Task: estimate the DFT-r2SCAN result for Ag3SbS4 (I-42m) (remark: without LO-TO splitting).
Answer: highest phonon wavenumber at q = 0 (without LO–TO splitting) 338 cm^-1

Q: What does DFT-r2SCAN give for BiMgMnO6 (P-1) (remark: without LO-TO splitting)?
A: The highest phonon wavenumber at q = 0 (without LO–TO splitting) is 663 cm^-1.

Task: estimate the DFT-r2SCAN result for o-MoRuP (remark: without LO-TO splitting).
Answer: highest phonon wavenumber at q = 0 (without LO–TO splitting) 442 cm^-1

Task: estimate the DFT-r2SCAN result for AgScSi2O6 (C2/c) (remark: without LO-TO splitting).
Answer: highest phonon wavenumber at q = 0 (without LO–TO splitting) 1029 cm^-1

Task: estimate the DFT-r2SCAN result for monoclinic ZnSiO3 pyroxene (remark: without LO-TO splitting).
Answer: highest phonon wavenumber at q = 0 (without LO–TO splitting) 1067 cm^-1

Q: What does DFT-r2SCAN give for LaYO2(O2) (Cm) (remark: without LO-TO splitting)?
A: The highest phonon wavenumber at q = 0 (without LO–TO splitting) is 853 cm^-1.

Task: estimate the r2SCAN+rVV10 result for AgAlTeS (Cc) (remark: without LO-TO splitting).
Answer: highest phonon wavenumber at q = 0 (without LO–TO splitting) 429 cm^-1

Experimentally, Dy2O3 (Ia-3) has a highest zone-centre phonon of 589 cm⁻¹ (powder, Raman).
Task: estimate the DFT-r2SCAN result for C-type Dy2O3 (remark: without LO-TO splitting).
Answer: highest phonon wavenumber at q = 0 (without LO–TO splitting) 596 cm^-1

Q: What does DFT-r2SCAN give for BaMg3TiN4 (Cm) (remark: without LO-TO splitting)?
A: The highest phonon wavenumber at q = 0 (without LO–TO splitting) is 751 cm^-1.

Task: estimate the r2SCAN+rVV10 result for C6H10CdCl4N2 (P21/c) (remark: without LO-TO splitting).
Answer: highest phonon wavenumber at q = 0 (without LO–TO splitting) 3203 cm^-1

Task: estimate the PBEsol+U result for Sr2Cu3O4Cl2 (I4/mmm) (remark: without LO-TO splitting).
Answer: highest phonon wavenumber at q = 0 (without LO–TO splitting) 617 cm^-1

Experimentally, CaCuO2 (infinite-layer, P4/mmm) has a highest zone-centre phonon of 573 cm⁻¹ (film, 300 K, infrared reflectivity).
Q: What does PBEsol+U give for CaCuO2 (Cmmm) (remark: without LO-TO splitting)?
A: The highest phonon wavenumber at q = 0 (without LO–TO splitting) is 574 cm^-1.

Task: estimate the DFT-r2SCAN result for orthorhombic W2C (remark: without LO-TO splitting).
Answer: highest phonon wavenumber at q = 0 (without LO–TO splitting) 734 cm^-1

Task: estimate the r2SCAN+rVV10 result for orthorhombic BaBr2 (Pnma) (remark: without LO-TO splitting).
Answer: highest phonon wavenumber at q = 0 (without LO–TO splitting) 137 cm^-1

Q: What does DFT-r2SCAN give for SbO(PO4) (C2/c) (remark: without LO-TO splitting)?
A: The highest phonon wavenumber at q = 0 (without LO–TO splitting) is 1117 cm^-1.

Task: estimate the DFT-r2SCAN result for Cd4OS3 (Pmn21) (remark: without LO-TO splitting).
Answer: highest phonon wavenumber at q = 0 (without LO–TO splitting) 409 cm^-1

Q: What does r2SCAN+rVV10 give for CsErZnTe3 (Cmcm) (remark: without LO-TO splitting)?
A: The highest phonon wavenumber at q = 0 (without LO–TO splitting) is 191 cm^-1.

Q: What does r2SCAN+rVV10 give for C14H8CuF4N4O4 (P-1) (remark: without LO-TO splitting)?
A: The highest phonon wavenumber at q = 0 (without LO–TO splitting) is 3289 cm^-1.

Q: What does r2SCAN+rVV10 give for InAlSb2 (P-4m2) (remark: without LO-TO splitting)?
A: The highest phonon wavenumber at q = 0 (without LO–TO splitting) is 315 cm^-1.

Q: What does r2SCAN+rVV10 give for cubic antiperovskite Sr3AsN (remark: has imaginary modes; without LO-TO splitting)?
A: The highest phonon wavenumber at q = 0 (without LO–TO splitting) is 281 cm^-1.

Task: estimate the r2SCAN+U result for MnInAlF6 (P312) (remark: without LO-TO splitting).
Answer: highest phonon wavenumber at q = 0 (without LO–TO splitting) 564 cm^-1

Task: estimate the DFT-r2SCAN result for AlGeO3 (P-31m) (remark: without LO-TO splitting).
Answer: highest phonon wavenumber at q = 0 (without LO–TO splitting) 822 cm^-1

Q: What does DFT-r2SCAN give for davemaoite (CaSiO3) (Pm-3m) (remark: without LO-TO splitting)?
A: The highest phonon wavenumber at q = 0 (without LO–TO splitting) is 738 cm^-1.

Task: estimate the r2SCAN+rVV10 result for rhombohedral ZnIn2S4 (R3m) (remark: without LO-TO splitting).
Answer: highest phonon wavenumber at q = 0 (without LO–TO splitting) 372 cm^-1

Q: What does DFT-r2SCAN give for SrSe2O5 (P-1) (remark: without LO-TO splitting)?
A: The highest phonon wavenumber at q = 0 (without LO–TO splitting) is 885 cm^-1.

Q: What does DFT-r2SCAN give for KCN7 (P21/c) (remark: without LO-TO splitting)?
A: The highest phonon wavenumber at q = 0 (without LO–TO splitting) is 2258 cm^-1.

Task: estimate the DFT-r2SCAN result for LaAg5S4 (C2/m) (remark: has imaginary modes; without LO-TO splitting).
Answer: highest phonon wavenumber at q = 0 (without LO–TO splitting) 288 cm^-1

Q: What does r2SCAN+U give for Rb2BaU2O7 (I4/mmm) (remark: has imaginary modes; without LO-TO splitting)?
A: The highest phonon wavenumber at q = 0 (without LO–TO splitting) is 692 cm^-1.

Q: What does r2SCAN+rVV10 give for BaIn2Te4 (P4/nbm) (remark: without LO-TO splitting)?
A: The highest phonon wavenumber at q = 0 (without LO–TO splitting) is 195 cm^-1.

Q: What does DFT-r2SCAN give for La3ScS6 (Pnnm) (remark: without LO-TO splitting)?
A: The highest phonon wavenumber at q = 0 (without LO–TO splitting) is 384 cm^-1.

Q: What does r2SCAN+rVV10 give for Tl5Hg2I4Br5 (I4/mcm) (remark: without LO-TO splitting)?
A: The highest phonon wavenumber at q = 0 (without LO–TO splitting) is 150 cm^-1.

Q: What does DFT-r2SCAN give for Sr6PN2F3 (C2/m) (remark: has imaginary modes; without LO-TO splitting)?
A: The highest phonon wavenumber at q = 0 (without LO–TO splitting) is 381 cm^-1.